C4H6N8S2 (P21/c): calculated and measured properties

Volume: calculated: r2SCAN+rVV10 10.85 Å³/atom | expt.: 11.70 Å³/atom (296 K, diffraction)